DFT results

DFT-r2SCAN predicts that Co4MnEr in F-43m, no. 216 has an atomic volume of 13.7 Å³/atom. AM05 gives CuCoHfSi2 in I-4m2, no. 119 an atomic volume of 13.3 Å³/atom. HSEsol gives Ga2Cu2Se3S in C2, no. 5 an atomic volume of 20.6 Å³/atom. SOGGA predicts that Zn4MgS4Se in R3m, no. 160 has an atomic volume of 20.3 Å³/atom. r²SCAN+SOC predicts that LaGaSi in Pmmm has an atomic volume of 22.5 Å³/atom. vdW-DF-cx gives NiPtS4 in P2/m, no. 10 (remark: doubtful: it relaxed to a cell whose proportions differ from the given one's by over 8%) an atomic volume of 16.1 Å³/atom. DFT-r2SCAN predicts that V2Mn3Al in Cmmm (remark: doubtful) has an atomic volume of 13.7 Å³/atom. DFT-r2SCAN predicts that Al2NP in P-4m2, no. 115 (-2.4% strain applied along the [100] axis) has an atomic volume of 14.6 Å³/atom. r²SCAN+SOC predicts that SnZn2SiAs4 in I-42m, no. 121 (pressurized to 0.5 GPa) has an atomic volume of 23.1 Å³/atom. AM05 predicts that PdLaP in F-43m, no. 216 has an atomic volume of 22.2 Å³/atom. TM predicts that Pd4Si in Cmmm, no. 65 has an atomic volume of 15.0 Å³/atom. MACE-MPA-0 (machine-learned potential) gives MgK2GeS4 in I-42m, no. 121 an atomic volume of 24.9 Å³/atom. r²SCAN+SOC gives In3AgLa2 in P3m1, no. 156 (pressurized to 6 GPa) an atomic volume of 25.5 Å³/atom. DFT-r2SCAN predicts that Zn3Pd2Zr in P4mm, no. 99 has an atomic volume of 15.5 Å³/atom. PBEsol+U predicts that Sr2TiSnO6 in I4/m has an atomic volume of 12.7 Å³/atom. DFT-HSE06 predicts that YCuMo2O8 in P-1 has an atomic volume of 12.9 Å³/atom. Experimentally, YCuMo2O8 (Pbca) has a volume of 14.91 Å³/atom (diffraction).